Compound  Space group  System  experiment  Method  Remark  Result
monoclinic Ag2HgSe2  C2/m  -  -  r2SCAN+rVV10  -  mean atomic volume 24.6 Å³/atom
triclinic Y2Ge2O7  P-1  -  -  r²SCAN  with a line 87% as strong at 347 cm⁻¹  wavenumber of the most intense Raman band in the 120–400 cm⁻¹ region 394 1/cm
monoclinic RbIn5S8  C2/m  -  -  r2SCAN+rVV10  -  compression modulus 48 GPa
rhombohedral Sr2Mg2Zn15  R-3m  -  -  r²SCAN  -  mean atomic volume 17.1 Å³/atom
rhombohedral La3ScO6  R-3  -  -  first-order quasi-harmonic phonons in HSE06 (with r2SCAN's k-mesh correction)  -  mean atomic volume at 300 K from the HSE06 hybrid functional with lattice vibrations included 16.57 Å³/atom; fraction of the positive contribution to thermal expansion canceled by modes with negative Grüneisen parameters at 300 K (HSE06) 3 %
orthorhombic TbWC2  Pnma  -  -  r²SCAN  -  E_f -0.39 eV/atom
tetragonal ordered Hf0.5Zr0.5N (110)  P4/mmm  -  -  r²SCAN  -  surface formation energy 1.63 J/m^2
orthorhombic ScPtGa  Pnma  gap: HSE06, wavelength: 365, period: 100, width: 30, height: 150  -  an index that was given by hand  with an index that was given by hand  wire-grid polarisation extinction ratio for 365 nm light 28.9 dB; wire-grid transmittance T at λ = 365 nm 67 %; refractive index n of the film at 365 nm 2.18; imaginary part of the film's refractive index at 365 nm 2.96
BaIn2Te4  Cccm  -  -  HSE06, with r2SCAN's spin-orbit correction  -  computed bandgap of the photodiode absorber 1.46 eV
double perovskite Sr2CaWO6 (10-1)  P2_1/c  -  -  r²SCAN  -  surface formation energy 1.19 J/m^2
orthorhombic Bi3InO6  Cmc2_1  -  -  r2SCANh  -  E_f -1.30 eV/atom
orthorhombic Fe2SiO4  Pnma  -  density = 4.4 g/cm³ (300 K)  r2SCANh  -  computed min. direct gap 2.06 eV; crystal density 4.46 g/cm^3; formation energy ΔEcp relative to the most competing phases 21 meV/atom
Sr2Sn  Pnma  -  volume = 37.95 Å³/atom (diffraction)  r2SCAN+rVV10  -  mean atomic volume 37.6 Å³/atom
Cu7Ge3  C2/m  -  -  r²SCAN  -  magnetic moment per atom 0.00 μB/atom
orthorhombic Sr2CaP2  Cmc2_1  -  -  strained cells' stresses (r2SCAN+rVV10)  -  longitudinal elastic constant supplied to AMSET 73 GPa
hexagonal Ca5V3O13  P6_3/m  -  -  r²SCAN  -  maximum local magnetic moment 0.88 μ_B; spontaneous magnetization 0.00 T; energetic preference for ferromagnetism over the lowest-lying alternative ordering -12 meV per magnetic atom
orthorhombic Mg6Rh5Au  Cmmm  -  -  Eliashberg theory (on r2SCAN's linear response, with PBEsol's spin-orbit correction)  -  r2SCAN electronic specific heat coefficient γ, including any spin-orbit correction 13.69 mJ/(mol K²); anisotropic Eliashberg Tc with the r2SCAN functional (incl. SOC correction, if any) 0.0 K; r2SCAN e-ph coupling parameter λ (incl. SOC correction, if any) 0.16; superconducting critical temperature Tc (isotropic Migdal–Eliashberg, r2SCAN, with any spin–orbit coupling correction) 0.0 K; product λ⟨ω²⟩ of EPC constant and mean square phonon frequency 59 meV²; logarithmic moment ω_log of the Eliashberg spectral function at the r2SCAN level, after any spin-orbit correction 14.9 meV
tetragonal AgAu5Si  P4/mmm  -  -  r2SCAN, from the optical spectrum  -  intraband plasma energy ħω_p 7.29 eV
monoclinic CaY2Te4  P2/m  -  -  r2SCAN+rVV10  -  magnetic moment per atom 0.00 μB/atom
ZnGaAsS  R3m  -  -  HSE06  -  computed electronic band gap 1.98 eV
cubic PaIr3 (221)  Pm-3m  -  -  r²SCAN  -  work function 4.00 eV
tetragonal MgPt5As  P4/mmm  -  -  r²SCAN  -  crystal density 16.08 g/cm^3; formation energy ΔEcp relative to the most competing phases -26 meV/atom; atomization energy per atom 5.23 eV/atom; density of states at the Fermi level 0.38 per eV per atom
cubic AuSb (110)  Fm-3m  -  -  r2SCAN+rVV10  -  work function 4.69 eV
Th2Cu2Sn  Cmmm  -  -  r²SCAN  -  computed electronic band gap 0.00 eV
tetragonal ordered ZnGe0.5Si0.5P2  I-4  -  -  G0W0@r2SCAN, with spin-orbit coupling where it matters, averaged at 300 K, over all directions  -  ⟨me*⟩ (G₀W₀) 0.697 mₑ
beta-GaN  -  -  band gap = 3.23 eV (zincblende, 298 K)  DD-r2SCANH with spin-orbit coupling  -  computed electronic band gap 3.43 eV
monoclinic LaAg10Zn2  C2/m  spin-orbit: if heavy  -  phonons alone in r2SCAN, at 300 K  -  r2SCAN electron-phonon resistivity at 300 K, SOC-corrected where applicable 20.07 micro-ohm cm; r2SCAN electron mean free path at 300 K, including any spin-orbit correction 8.1 nm
trigonal MoAlSi  P3_212  -  -  r²SCAN  -  clean-limit λL (r2SCAN, SOC-corrected where applicable) 78 nm; superconducting coherence length in the clean limit 558 nm; electron–phonon coupling constant times mean square phonon energy (r2SCAN, including any spin–orbit correction) 385 meV²; logarithmic moment ω_log of the Eliashberg spectral function at the r2SCAN level, after any spin-orbit correction 26.9 meV
monoclinic Ag2CdSiTeSe3  Cm  -  -  HSE06 with independent particles, at long wavelengths  -  static-limit birefringence Δn(0) at the HSE06 independent-particle level 0.083; static refractive index (HSE06, independent-particle approximation) 2.60
SnS  Pnma  -  thermal conductivity = 1.918 W/(m K) (polycrystal, 99% dense, 323 K, total conductivity from thermal diffusivity)  Boltzmann equation in r2SCAN+rVV10  -  fractional contribution of intermode tunnelling to κph at T = 300 K from the phonon Boltzmann equation in r2SCAN 5.00 %; ratio of κL in the most conductive direction to that in the least conductive at 300 K (Boltzmann transport, r²SCAN) 2.92; lattice contribution to the thermal conductivity along the least conducting axis at 300 K, calculated by solving the BTE with the r²SCAN functional 1.43 W m⁻¹ K⁻¹; mean relative phonon linewidth at 300 K (BTE, r2SCAN) 2.20 %; average lattice thermal conductivity at 300 K from the Boltzmann transport equation with r2SCAN 2.47 W m⁻¹ K⁻¹
tetragonal BaHfN2  P4/nmm  -  -  a model fitted to full electron-phonon transport (PBEsol, on bands fitted to HSE06's)  -  optimized power factor S²σ for electron doping (directional mean, model calibrated on full matrix elements) 6.4 μW/(cm K²)
tetragonal CuHg2InS4  I-42m  -  -  r²SCAN  -  mean atomic volume 23.5 Å³/atom